DFT results

| formula | space group | functional | mean atomic volume [Å³ per atom] | measured |
|---|---|---|---|---|
| theta-Al13Fe4 | - | PBE | 14.4 | - |
| caesium manganese bromide | P63/mmc | r²SCAN | 33.1 | volume 32.76 Å³/atom (diffraction) |